Simulation summary

At the DFT-PBEsol level, tetragonal CuGe2IrLa (space group I-4m2) shows a V/N of 18.1 Å3/atom. According to DFT (LDA), tetragonal Mn2NiPd (space group P4/mmm) has a magnetization M of 2.11 μB/atom. At the r2SCAN+rVV10 level, the (10-11) face of rhombohedral Co2Sn4Zn (space group R-3m) (thickness t = 7.2 Å) shows an electronic DOS in a window of about ±0.2 eV centered on the Fermi energy of 0.664 states/eV per atom. At the SCAN+rVV10 level, trigonal Cu2KNaTe2 (space group P-3m1) shows a CBM effective mass of 0.11 m_0. According to DFT-r2SCAN, a chlorine-for-oxygen substitution (5-fold site) in monoclinic Ba2O6YZr (space group C2/m) (substituted fraction x = 1/18) has an electronic DOS in a window of about ±0.4 eV centered on the Fermi energy of 0.756 states/eV per atom. At the r2SCAN+rVV10 level, monoclinic In8Mg4Sr (space group C2/m) shows an electronic DOS in a window of about ±0.4 eV centered on the Fermi energy of 0.387 states/eV per atom. At the DFT-PBEsol level, hexagonal Ni3V (space group P63/mmc) shows a wavenumber of the lowest-lying optical phonon at the Brillouin zone centre (negative if imaginary) of 148.0 cm⁻¹. According to PET-OMat-S (machine-learned potential), a neutral arsenic interstitial in hexagonal AsSc (space group P63/mmc) (Sc-rich limit, 32-atom supercell) has an E_form of 4.59 eV. At the BEEF-vdW level, cubic Ba2IrO6 (space group Fm-3m) shows an electronic DOS in a window of about ±0.4 eV centered on the Fermi energy of 0.631 states/eV per atom. According to DFT-r2SCAN, a neutral Si vacancy (site 3 of 7) in Sn8Si7C (space group P1) (32-atom cell) has an electronic DOS in a window of about ±0.4 eV centered on the Fermi energy of 0.182 states/eV per atom. According to optB88-vdW, a germanium-for-chromium substitution (12-fold site) in cubic C6Cr23 (space group Fm-3m) (substituted fraction x = 1/23) (remark: doubtful: it includes the strain energy of another functional's geometry) has a ΔE_sub of -0.45 eV. At the DFT-r2SCAN level, a gallium-for-cadmium substitution (site 2 of 2) in hexagonal Cd2HgS3 (space group P63mc) (substituted fraction x = 1/12) shows an a-axis lattice constant of 4.181 Å, a unit-cell parameter c of 20.24 Å, an avg. dopant–NN distance (4 neighbors) of 2.332 Å and a relative change in mean atomic volume of -0.278 %. At the DFT-r2SCAN level, the (11-20) face of rhombohedral CrCsSe2 (space group R-3m) (thickness t = 9.6 Å) shows a maximum site-projected spin moment of 3.204 Bohr magnetons. At the DFT-PBEsol level, monoclinic Al2Co4GeSi3 (space group Cm) shows an electronic DOS in a window of about ±0.4 eV centered on the Fermi energy of 0.348 states/eV per atom and an energy relative to the composition-weighted average of Co2AlSi2 and Co2AlGe2 in their P-3m1 forms of 7.776 meV/atom. At the BEEF-vdW level, the (101) face of tetragonal CoRh (space group P4/mmm) (thickness t = 10.5 Å) shows a surface energy γ of 1.86 J/m2. Experiment gives undoped InO3Y (P63cm) a band gap of 3.8 eV (powder, diffuse reflectance edge). At the B1WC level, a ruthenium-for-indium substitution in hexagonal InO3Y (space group P63cm) (substituted fraction x = 1/6) shows a calculated max. energy gap near EF of 1.379 eV, a calculated energy gap between occupied and unoccupied states of 1.379 eV, a total magnetization of the cell of 3.001 Bohr magnetons and a maximum site-projected spin moment of 2.321 Bohr magnetons. At the DFT-r2SCAN level, Ti6AlSnC2 (space group Fm-3m) shows an electronic DOS in a window of about ±0.4 eV centered on the Fermi energy of 0.849 states/eV per atom, a Voigt–Reuss–Hill shear modulus of 76.23 GPa, a Young's modulus (Voigt–Reuss–Hill average) of 197.6 GPa, an energy relative to the composition-weighted average of Ti3AlC and Ti3SnC in their Pm-3m forms of -5.441 meV/atom, a νH of 0.296 and a longitudinal wave velocity of the polycrystalline aggregate of 7.160 km s⁻¹. According to DFT (LDA), NpB12 (space group Fm-3m) (remark: doubtful: the run may have ended in a false, metastable or unconverged electronic or spin state) has an electronic DOS in a window of about ±0.4 eV centered on the Fermi energy of 0.525 states/eV per atom and a maximum site-projected spin moment of 0.051 Bohr magnetons. At the DFT-PBEsol level, the (11-20) surface of Ta2NbWC4 (space group R3m) (4.7 Å film) shows a work function φ of 4.40 eV. According to DFT-HSE06, monoclinic Li2MgNa2Te4Zn (space group Cm) has a calculated band gap of 2.04 eV. At the DFT (LDA) level, monoclinic FeS2Tl (space group C2/m) (remark: not the ground state; doubtful: the cells may be in different spin or electronic states, so their differences needn't come from the stated change) shows an electronic DOS in a window of about ±0.4 eV centered on the Fermi energy of 0.669 states/eV per atom. According to HISS, the (10-11) face of hexagonal Gd2O2S (thickness t = 11.8 Å) has an ionisation energy of 2.60 eV. According to TM, Co substituting for Pt in SrPt2GaAl (space group I-4m2) (1 in 10) (remark: doubtful: it includes the strain energy of another functional's geometry) has a ΔE_sub of 1.85 eV. According to optB88-vdW, the neutral selenium vacancy (site 1 of 5) in monoclinic HfSe10Zr4 (space group C2/m) (30-atom simulation cell, with respect to the elemental phases) (remark: doubtful: it includes the strain energy of another functional's geometry) has an E_form of 3.21 eV. At the DFT-r2SCAN level, the (11-20) face of hexagonal BiLaPt (space group P63mc) (thickness t = 4.7 Å) shows an ionisation energy of 3.95 eV. At the DFT-r2SCAN level, tetragonal FeRh2Ti3 (space group P4/mmm) shows a V/N of 14.1 Å3/atom. At the optB88-vdW level, the (010) face of monoclinic Cs2F4H2Si (space group C2/m) (thickness t = 5.9 Å) shows a calculated minimum direct energy gap of 5.057 eV. According to DFT-r2SCAN, the (100) face of tetragonal AlZn7 (space group I4/mmm) (thickness t = 9.7 Å) has a surface energy γ of 1.05 J/m2. Measurements on GaMg (I41/a) find a formation enthalpy of -26 kJ/mol, or -0.13474 eV/atom (referred to solid Mg and solid Ga). According to r2SCAN+SOC, hexagonal GaMg (space group P-6m2) has an enthalpy of formation of -0.06 eV per atom. At the TASK level, a sodium-for-bismuth substitution in trigonal Bi2O6Sr (space group P-31m) (substituted fraction x = 1/6) shows a total magnetization of the cell of 4 Bohr magnetons and a maximum site-projected spin moment of 0.561 Bohr magnetons. According to DFT-r2SCAN, a hafnium-for-zirconium substitution (15-fold site) in orthorhombic AlSZr3 (space group Cmcm) (substituted fraction x = 1/18) has an a-axis lattice constant of 3.522 Å, a cell length b of 12.12 Å, a unit-cell parameter c of 9.422 Å, an avg. dopant–NN distance (2 neighbors) of 2.535 Å and a relative change in mean atomic volume of -0.267 %. According to DFT-r2SCAN, CaAu2SiS4 (space group I222) has a V/N of 23.4 Å3/atom.